DFT results

crystal & symmetry & functional & volume [Å³ per atom] & expt. \\
\hline
Sn₃KP₃ & Pnma, No. 62 & PET-OMAD-S (machine-learned potential) & 26.3 & - \\
face-centered cubic gold & - & PET-OMAD-S (machine-learned potential) & 16.9 & volume 16.88 Å³/atom (293 K, diffraction) \\
CuAu-ordered InGaSb2 & P-4m2 & PBEsol & 31.4 & - \\
ordered GeTe₀.₅S₀.₅ & P4/mmm, No. 123 & MACE-MPA-0 (machine-learned potential) & 23.8 & - \\
SnGeSi₂O₈ & P1, No. 1 & SevenNet-l3i5 (machine-learned potential) & 20.6 & - \\
TaVN2 & Imm2 & SevenNet-l3i5 (machine-learned potential) & 9.9 & - \\
ZrO2 & Pca21 & rigid-ion Morse (force field) & 11.4 & volume 11.28 Å³/atom (diffraction) \\
Ti₂GeO₆ & C2, No. 5 & PBE & 18.0 & - \\